First-principles data

rev-vdW-DF2 gives triclinic Hf1 Pt1 Se4 [#1] (Cm configuration, 67% heteroatomic pairs) a mean atomic volume of 23.4 A^3/atom.
MACE-MPA-0 (machine-learned potential) predicts that tetragonal Hf4 Ru3 Zn1 [#123] has a mean atomic volume of 17.3 A^3/atom.
r2SCAN meta-GGA gives rhombohedral Bi1 Ca1 O3 [#148] a mean atomic volume of 15.1 A^3/atom.
rev-vdW-DF2 predicts that rock-salt LuBi has a mean atomic volume of 30.0 A^3/atom.
SCAN+rVV10 predicts that tetragonal Co3 Nb1 Si5 [#119] has a mean atomic volume of 13.2 A^3/atom.
r2SCAN meta-GGA gives trigonal Hf1 O8 Pb1 Si2 [#143] a mean atomic volume of 20.9 A^3/atom.
HSE06 hybrid DFT gives orthorhombic Fe1 La1 Pt1 Sc1 Zn4 [#38] (remark: doubtful) a mean atomic volume of 18.9 A^3/atom.
DFT (PBEsol) predicts that monoclinic ordered YAuSi$_{0.25}$Ge$_{0.75}$ [#8] (under biaxial strain of +1.2% in the (010) plane) has a mean atomic volume of 20.4 A^3/atom.
r2SCAN meta-GGA gives monoclinic Al3 As1 P2 [#15] a mean atomic volume of 16.7 A^3/atom.
DFT (PBEsol) predicts that monoclinic Hg1 Pb1 Se6 Sn4 [#10] has a mean atomic volume of 26.1 A^3/atom.
r²SCAN+D4 gives trigonal ordered In$_{0.75}$Al$_{0.25}$P$_{0.75}$As$_{0.25}$ [#156] (under biaxial strain of -1.5% in the (0001) plane) a mean atomic volume of 24.2 A^3/atom.
r2SCAN meta-GGA gives triclinic Bi1 Sb1 Sn2 Te5 [#1] (P1 configuration, 67% heteroatomic pairs) a mean atomic volume of 34.8 A^3/atom.
GFN1-xTB (tight binding) predicts that orthorhombic Al2 As3 In1 [#44] has a mean atomic volume of 22.8 A^3/atom.
r2SCAN meta-GGA gives orthorhombic Mo1 Si3 Ti4 [#65] (at a pressure of 4 GPa) a mean atomic volume of 14.4 A^3/atom.
DFT (PBEsol) gives Sr6Al2O [Fm-3m] a mean atomic volume of 31.8 A^3/atom.
DFT (PBEsol) gives tetragonal ordered La$_{3}$Ga$_{0.75}$Al$_{0.25}$ [#123] a mean atomic volume of 28.5 A^3/atom.
r2SCAN meta-GGA gives orthorhombic ordered Cu$_{3}$Si$_{0.5}$Ge$_{0.5}$ [#25] (uniaxially strained by -2% along [100]) a mean atomic volume of 12.0 A^3/atom.
DFT (PBEsol) gives tetragonal Ge1 Os2 P1 Y1 [#107] a mean atomic volume of 16.5 A^3/atom.
EAM (force field) gives tetragonal Au4 Cu1 [#139] a mean atomic volume of 16.0 A^3/atom.
HSE06 hybrid DFT gives Mg3TaAu4 [P4/mmm] a mean atomic volume of 17.5 A^3/atom.
PET-OMAD-S (machine-learned potential) predicts that monoclinic Ba3 Bi4 In2 [#12] (uniaxially strained by +1.5% along [001]) has a mean atomic volume of 37.6 A^3/atom.
r2SCAN meta-GGA predicts that Ti3Co2Ni [C2/c] has a mean atomic volume of 13.2 A^3/atom.
r2SCAN meta-GGA gives monoclinic Co1 P2 Ru1 [#11] a mean atomic volume of 12.5 A^3/atom.
rVV10 predicts that triclinic C$_{6}$H$_{8}$N$_{3}$O$_{5}$Re [#2] has a mean atomic volume of 10.1 A^3/atom. As measured, it has a volume of 10.56 Å³/atom (292 K, diffraction).
r2SCAN meta-GGA gives monoclinic C1 N1 Zr2 [#12] a mean atomic volume of 12.6 A^3/atom.
HSE06 hybrid DFT gives hexagonal Ba3 Bi1 Na3 Sb2 [#189] a mean atomic volume of 35.9 A^3/atom.
DFT (PBEsol) predicts that Ru9O10 [P-1] has a mean atomic volume of 10.8 A^3/atom.
SevenNet-0+D3(BJ) (machine-learned potential) gives C18H8N4O2 [C2/m] (at 1.5 GPa) (remark: doubtful: it relaxed to a cell whose proportions differ from the given one's by over 8%) a mean atomic volume of 8.6 A^3/atom. In the lab, C18H8N4O2 (C2/m) at ambient pressure shows a volume of 10.04 Å³/atom (296 K, diffraction).
HSE06 hybrid DFT gives tetragonal Ga1 Mg3 Rh4 [#123] a mean atomic volume of 14.3 A^3/atom.
DFT (PBEsol) predicts that MgCdZn5O7 [R3m] (at 10 GPa) has a mean atomic volume of 11.6 A^3/atom.
mBEEF gives trigonal As1 In6 P4 Sb1 [#156] (at a pressure of 6 GPa) a mean atomic volume of 25.4 A^3/atom.
r2SCAN meta-GGA gives Hg3Zn3S2Se4 [Cm] a mean atomic volume of 24.9 A^3/atom.